{"compound": "RbYS2", "space_group": "R-3m, no. 166", "method": "HSE06@PBE", "theoretical minimum direct band gap [eV]": 4.044}
{"compound": "rock-salt BaTe", "system": "biaxially strained by +1% in the (110) plane", "method": "HSE06@PBE", "theoretical minimum direct band gap [eV]": 2.556}
{"compound": "HfSiC2", "space_group": "R3m, no. 160", "system": "uniaxial [0001] strain of -2%", "method": "HSE06@PBE", "theoretical minimum direct band gap [eV]": 2.211}
{"compound": "β-cristobalite SiO2", "space_group": "I-42d, no. 122", "method": "r2SCAN", "theoretical minimum direct band gap [eV]": 6.526, "experiment": "SiO2 (P42/mnm): optical gap = 8.75 eV (single crystal, 290 K, optical absorption threshold)"}
{"compound": "MgO", "space_group": "Fm-3m, no. 225", "system": "sheared by +3.38% between the [001] and [110] axes", "method": "GW (G0W0@PBE)", "theoretical minimum direct band gap [eV]": 7.010, "experiment": "unstrained MgO (rock-salt, Fm-3m): band gap = 8.0 eV (approximate value)"}
{"compound": "CaMg2Sb2", "space_group": "P-3m1, no. 164", "method": "optB88-vdW", "theoretical minimum direct band gap [eV]": 1.472}
{"compound": "cubic BaF2", "space_group": "Fm-3m", "system": "at 2.5 GPa", "method": "HSE06", "theoretical minimum direct band gap [eV]": 9.159, "experiment": "BaF2 (fluorite, Fm-3m) at ambient pressure: smallest direct gap = 11.0 eV (single crystal, Γ15-Γ1 interband transition, above exciton peak, reflection spectra)"}
{"compound": "2H delafossite AgAlO2", "method": "HSE06@PBE", "theoretical minimum direct band gap [eV]": 4.239}